Computed values

tetragonal RbK2OCl [P4/mbm, No. 127]
functional: SCAN0
calculated Eg: 3.10 eV

NiAu5 [C2/m]
functional: HSEsol
calculated Eg: 0.00 eV

monoclinic strontium indium germanide Sr3In4Ge2(110) [C2/m, No. 12], 4.3 Å thin film
functional: DFT (PBEsol)
calculated Eg: 0.00 eV

tetragonal Pb3SnSe3Te(110) [P4mm, No. 99], 6.3 Å thin film
functional: WC
calculated Eg: 0.83 eV

hexagonal copper gold oxide CuAuO2(10-10) [P63/mmc, No. 194], 12.9 Å thin film
functional: DFT (PBEsol)
calculated Eg: 0.00 eV

La-Pt-Pd-In compound LaPtPdIn, thin film exposing the (10-10) face, film thickness ~8 Å
functional: r2SCAN meta-GGA
calculated Eg: 0.00 eV

Y5AsSb4 [I4/mmm], (110) surface, 12.1 Å film
functional: r2SCAN meta-GGA
calculated Eg: 0.00 eV

monoclinic Hf-Co-Ga compound Hf2Co4Ga3 [C2/m, No. 12]
functional: PBEsol+DMFT
calculated Eg: 0.00 eV

monoclinic Ca4Bi4O8ICl3 [Cm, No. 8]
functional: r2SCAN meta-GGA
calculated Eg: 3.73 eV

monoclinic Ni-Au-Sn compound NiAu2Sn4(110) [C2/m, No. 12], 7.7 Å thin film
functional: DFT-LDA
calculated Eg: 0.00 eV

Ta-Fe-Co compound Ta2Fe3Co, thin film exposing the (10-10) face, ~12 Å thick, indexed on the ordered crystal's axes, outermost Fe replaced by Mn
functional: HSE03
calculated Eg: 0.00 eV

hexagonal zirconium titanium antimonide ZrTi6Sb6(10-11) [P6/mmm, No. 191], 4.3 Å thin film
functional: DFT (PBEsol)
calculated Eg: 0.00 eV

Pd4CuIn [C2/m], (010) surface, 7.6 Å film
functional: HSE06 hybrid DFT
calculated Eg: 0.00 eV

monoclinic Sn2GeTe4 [C2/m, No. 12]
functional: HSE06 hybrid DFT
calculated Eg: 0.00 eV

Bi2Te3 [R3m]
functional: GW (G₀W₀@r²SCAN)
calculated Eg: 0.71 eV
measured: Bi2Te3 (rhombohedral tetradymite, R-3m): band gap = 0.17 eV

trigonal WMoSi2C4(11-20) [P3m1, No. 156], 4.6 Å thin film
functional: DFT (PBEsol)
calculated Eg: 0.17 eV

hexagonal Ti-Co-Au compound Ti3Co2Au3(10-10) [P-62m, No. 189], 11.8 Å thin film
functional: DFT (PBEsol)
calculated Eg: 0.00 eV

trigonal rubidium lithium palladium fluoride RbLiPdF6(11-20) [P312, No. 149], 5.2 Å thin film
functional: HSE06 hybrid DFT
calculated Eg: 2.18 eV

rhombohedral mercury zinc oxide HgZnO2 [R-3m, No. 166]
functional: HSE06 hybrid DFT
calculated Eg: 2.37 eV

rhombohedral HgGa4As4S(11-20) [R3m, No. 160], 8.0 Å thin film
functional: AM05
calculated Eg: 1.44 eV

tetragonal YSi2(110), 13.8 Å thin film
functional: HISS
calculated Eg: 0.00 eV
measured: bulk YSi2 (phase not stated): band gap = 0 eV (metallic, no gap)

MoAlO4 [Cmmm]
functional: rMS-RPBEl
calculated Eg: 0.00 eV

Hf2Ti4In2C [I4/mmm], (101) surface, 14.7 Å film
functional: HSE06 hybrid DFT
calculated Eg: 0.00 eV

tetragonal Ba-Pd-In-Al compound BaPd2InAl(100) [P4/nmm, No. 129], 4.6 Å thin film
functional: HSE06 hybrid DFT
calculated Eg: 0.00 eV

rhombohedral Sr-Mg-Zn compound Sr2MgZn(11-20) [R3m, No. 160], 4.7 Å thin film
functional: HSE06 hybrid DFT
calculated Eg: 0.00 eV

monoclinic Ni-Zn-Sn-Pb compound Ni2ZnSnPb3 [Cm, No. 8]
functional: HSE06 hybrid DFT
calculated Eg: 0.00 eV

tetragonal yttrium palladium silicide YPd7Si2(100) [I4/mmm, No. 139], 6.0 Å thin film
functional: HSE06 hybrid DFT
calculated Eg: 0.00 eV

Bi5SbS2Te7 [Cm], sheet, 2 layers
functional: HSE06+D3(BJ)
calculated Eg: 1.12 eV

orthorhombic lanthanum copper phosphide LaCu2P2 [Fmmm, No. 69]
functional: r2SCAN meta-GGA
calculated Eg: 0.00 eV

monoclinic Ir2Bi2TeS [P21, No. 4]
functional: r2SCAN meta-GGA
calculated Eg: 0.33 eV

monoclinic LaCrOSe2(010) [C2/m, No. 12], 5.8 Å thin film
functional: PBEsol+DMFT
calculated Eg: 0.00 eV

trigonal InGa4AlAs5N [P3, No. 143]
functional: DFT (PBEsol)
calculated Eg: 0.00 eV